Simulation summary

| Crystal | Symmetry | Case | Method | Remark | Result | measured |
|---|---|---|---|---|---|---|
| Al | Fm3̄m | - | r2SCAN+D4 | - | mean atomic volume 15.7 Å3/atom | volume = 16.60 Å³/atom (diffraction) |
| MgZnO2 | Pmn21 | -1% biaxial strain in the (001) plane | DFT-PBEsol | - | calculated E_g^dir 1.759 eV | MgZnO2 (alloy, P63mc): band gap = 4.5 eV (film) |
| GeSi₃ | R3 | - | HSE06@PBE | - | calculated band gap 0.93 eV | - |
| NaAsSeTe | P3m1 | - | DFT-PBEsol | - | ρ_calc 3.831 g/cm³; average nearest-neighbor distance 2.648 Å; unit-cell parameter a 4.613 Å; lattice parameter c 7.162 Å; average distance from the As site to its 4 nearest neighbors 2.655 Å | - |
| TiAl | P4/nmm | -0.5% uniaxial strain along [100] | rSCAN | doubtful: the cell isn't fully relaxed | mean atomic volume 16.3 Å3/atom | - |
| PbMnI₄ | R3̄m | - | PBE+D3(BJ) | - | hole effective mass (harmonic mean over directions) 1.034 m_e; Voigt–Reuss–Hill shear modulus 8.38 GPa; Young's modulus E in the Hill approximation 21.45 GPa; elastic constant C11 34.00 GPa; elastic constant C12 13.35 GPa; elastic constant C13 8.18 GPa | - |
| CuIn₅O₈ | F4̄3m | +1% uniaxial strain along [001] | DFT (r2SCAN) | - | ρ_calc 6.763 g/cm³; average nearest-neighbor distance 2.128 Å; minimum distance from Cu to its nearest neighbors 2.104 Å; d_max from Cu to its first coordination shell 2.104 Å; average transverse strain -0.385 % | - |
| La2RuAlO6 | P4/mmm | - | LAK | - | DOS at E_F 0.375 states/eV per atom | - |
| MgV₂O₄ | Cmcm | - | DFT-PBE | - | electronic density of states near the Fermi level (within about 0.4 eV) 0.609 states/eV per atom; spin polarisation of the electronic states near the Fermi level 82.99 %; energy per atom referenced to the Imma structure 15.15 meV atom⁻¹ | - |
| CaLa₂HfO₆ | P2₁/c | - | MACE-MPA-0 (machine-learned potential) | - | lowest ω_opt(Γ) (< 0 if imaginary) 62.59 cm⁻¹ | - |
| Mn₂Se₃ | R3̄ | - | PET-OMat-S (machine-learned potential) | without LO-TO splitting | ω_max(Γ) 221 cm⁻¹ | - |
| Pb₄SnS₄Se | R3m | - | DFT-PBE | - | calculated E_g^dir 0.264 eV | - |
| zinc-blende SnC | F-43m | - | PET-OMAD-S (machine-learned potential) | - | mean atomic volume 15.9 Å3/atom | - |
| HgZnS₂ | P3m1 | - | LDA (VWN) | doubtful: the gap is so narrow that the bands may be inverted | hole effective mass (harmonic mean over directions) 0.129 m_e | - |
| ZnSiN₂ | P3m1 | - | PBE+D2 | - | formation energy from the elements -0.57 eV per atom | - |
| 24R-SiC | - | -1.5% biaxial strain in the (0001) plane, other dimensions held | DFT-PBEsol | - | average nearest-neighbor distance 1.864 Å; minimum distance from C to its nearest neighbors 1.864 Å; d_max from C to its first coordination shell 1.885 Å | - |